First-principles data

boron nitride (BN) (space group P-6m2, No. 187) ([11-20] axis strained by +3%, remaining dimensions unchanged) was studied in HSE06@PBE, where its computed band gap E<sub>g</sub> equals 5.54 eV. As measured, unstrained BN (P-6m2) has an optical gap of 6.04 eV (deep-UV cryogenic micro-photoluminescence of the exciton). A sheet of ordered W<sub>0.5</sub>Mo<sub>0.5</sub>O<sub>3</sub> was studied in HSE06@PBE, where its computed smallest valence-to-conduction band gap at the same k-point equals 4.111 eV. Within DFT-PBE, PtAgCu<sub>4</sub> (space group Cm, No. 8) is found to have a mean atomic volume of 13.6 Å³ per atom. hafnium carbide (HfC) (space group P6<sub>3</sub>/mmc, No. 194) was studied in DFT (LDA), where its mean density of states in a window of roughly ±0.2 eV centred on E<sub>F</sub> equals 0.089 states/eV per atom. Within SevenNet-0 (machine-learned potential), CdHgZnS<sub>3</sub> (space group P3m1, No. 156) (-3.6% biaxial strain in (0001), no Poisson relaxation) is found to have a wavenumber of the lowest-lying optical phonon at the Brillouin zone centre (negative if imaginary) of 25.54 1/cm. Within DFT-PBEsol, ordered PbS<sub>0.5</sub>Se<sub>0.5</sub> (space group R-3m, No. 166) is found to have an aggregate shear-wave velocity V<sub>S</sub> of 1.975 km/s and an elastic Debye temperature θ<sub>D</sub> of 217.9 K. A sheet of Mg<sub>2</sub>SiSe<sub>6</sub>S (strained -0.75% along both in-plane axes) was studied in DFT-PBE (remark: doubtful: the cells may differ in a second way, such as a distortion that only some of them made, so their differences needn't come from the stated change), where its EA equals 5.06 eV. Within MACE-MPA-0 (machine-learned potential), GeSn5N8 (space group Pm) (+3% biaxial strain in the (001) plane) is found to have an E<sub>strain</sub> of 15.92 meV/atom and an average in-plane stress (σ<sub>xx</sub> + σ<sub>yy</sub>)/2 (tensile > 0) of 5.180 GPa.